First-principles data

- non-crystalline In-Zn oxide of metal composition In:Zn = 1:1, O atom (neighbours Zn at 1.85 Å (which has 4 O), In at 2.13 Å (6 O), In at 2.19 Å (6 O); 3.82 Å from the defect) at an O vacancy (charge 0; the missing O was bonded to 4 In; nearest metals In at 1.7 Å, In at 2.2 Å, In at 2.3 Å, In at 2.6 Å and Zn at 3.1 Å), smeared by 1 eV, energy axis anchored to the peak position measured for ZnO: r²SCAN with a full core hole (remark: not checked against measurements; a learned potential made the glass; includes a lasting rearrangement of the glass) O K-edge XAS peak cross-section (1st of 4 peaks) 0.89 Mb, absolute height of the 2nd of 4 peaks in the oxygen K-edge absorption spectrum 0.56 Mb, O K-edge XANES intensity at the top of peak 3 of 4 (as a cross section) 0.63 Mb, O K-edge XAS intensity at the top of peak 4 of 4 (as a cross section) 0.46 Mb
- the gas-phase dissociative ionization e⁻ + Sn(iPr)(NMe2) → Sn(NMe2) + iPr⁺ + 2 e⁻: B2GP-PLYP-D3(BJ)//ωB97X-D3(BJ) (remark: not checked against measurements) 0 K thermochemical limit for the reaction 9.40 eV
- hexagonal Hf$_3$Al$_3$C$_5$ (No. 194), relaxed using the r2SCAN functional: HSE06 + Boltzmann transport with a constant mean free path (remark: the same calculation in r2SCAN missed its lab check; so anisotropic that a polycrystal's value can lie far from the mean; numerically unsure, as it hardly conducts in one direction) low-field Hall coefficient R$_0$ for H ∥ a at T = 295 K -4.24 ×10⁻¹⁰ m³/C, weak-field ordinary Hall constant at 295 K for a c-axis field (positive if hole-like) -6.36 ×10⁻¹⁰ m³/C, direction-averaged initial slope dρ_H/dB of the ordinary Hall resistivity at 295 K (negative if electron-like) -4.95 ×10⁻¹⁰ m³/C
- (benzene)(1,3-cyclohexadiene)ruthenium adsorbed on amorphous Si3N4 with 4.3 NH2 and 4.3 NH per nm², non-dissociative adsorption, θ = 0.86 nm⁻²: r²SCAN+rVV10 (remark: one small patch, and a learned potential made the glass; the surface is metastable, as it has a lower form) minimum non-bonding separation of adsorbate Ru from surface H 2.98 Å, largest-magnitude change in Ru-C bond length on adsorption (signed) 0.032 Å
- hexagonal elemental ruthenium (Ru) (No. 194), Se substituting for Ru at the (10-12) coherent twin boundary: r²SCAN (remark: not checked against measurements; the reference site may not be converged) E$_{seg}$ at the tighter in-plane site of the fault, negative for binding -1.142 eV
- amorphous Si$_2$N$_2$O slab bearing NH$_2$ (1.7 nm⁻²), OH (3.4 nm⁻²) and NH (3.4 nm⁻²), reaction O-H* + Ge2H6 → O-GeH2(GeH3)* + H2, surface cell area 1.18 nm²: optB88-vdW//r²SCAN+rVV10 (remark: r2SCAN+rVV10 missed its lab check on barriers; its edge-sharing tetrahedra may be unusually reactive; one patch of a glass that a learned potential made; the slab has a lower form) activation barrier from the adsorbed state 1.65 eV, transition-state energy relative to the separated reactants 1.08 eV
- alpha-Al2O3 (R-3c), interstitial H next to interstitial H, charge +1, spin 1/2, about C1 symmetry, nucleus: O with 4 Al at 1.88 to 2.01 Å and 1 H at 1.93 Å, 1.93 Å from the atom with the most spin: PBEsol on HSE06 geometries (remark: this charge is never the stable one) isotropic ¹⁷O hyperfine constant A$_{iso}$ -32.1 MHz, A$_{dip}$(¹⁷O) (A∥ = A$_{iso}$ + 2A_dip) -11.5 MHz, ¹⁷O quadrupolar coupling constant C$_Q$ 1.96 MHz, Voronoi atomic spin population ρ 0.067 electrons
- monoclinic ZrO2 (P21/c), Ni on Zr's site, in its lowest form at each charge: HSE06 (remark: not checked against measurements) relaxation volume (charge state -2, electron reservoir at the VBM) 0.5 Å^3, relaxation volume at charge -2, Fermi level at the bottom of the conduction band 1.6 Å^3
- scandium-doped wurtzite GaN, 33.3% of cation sites, column-ordered along the c direction, single-domain configuration, supercell of Ga$_{32}$Sc$_{16}$N$_{48}$, σ$_{ij}$ = 0 for all components: r²SCAN+rVV10 (remark: not checked against measurements) second-order elastic constant C11 289 GPa, second-order elastic constant C12 142 GPa, second-order elastic constant C13 123 GPa, second-order elastic constant C33 252 GPa, second-order elastic constant C44 77 GPa
- removal of OH from gaseous InH$_2$(OH) to leave InH$_2$: ωB97M-V//ωB97X-D3(BJ) (remark: not checked against measurements) D_0 3.93 eV
- IrSi (Pnma), (101) surface, outer planes as cut: Si/Ir2/Ir2/Si at depths of 0.0/0.2/1.9/2.1 Å, axes: 5.6 × 3.3 × 6.3 Å: RPBE//rev-vdW-DF2 (remark: not checked against measurements) E$_{vac}$ − E$_F$ 4.73 eV; vs lab value: IrSi (Pnma): work function = 5.08 eV (photoemission in UHV)
- InGaZnO$_4$ (amorphous), O atom (bonded to 1 In, 1 Ga and 1 Zn; 3.02 Å from the defect) at interstitial H (charge -1; as H on metal; nearest metals Zn at 1.7 Å, In at 2.1 Å, Zn at 2.9 Å, Ga at 3.0 Å and In at 3.2 Å): HSE06 on r²SCAN geometries (remark: such values missed their lab check; a learned potential made the glass; usually not the lowest form at this charge; includes a lasting rearrangement of the glass) oxygen-17 quadrupolar coupling C_Q 5.00 MHz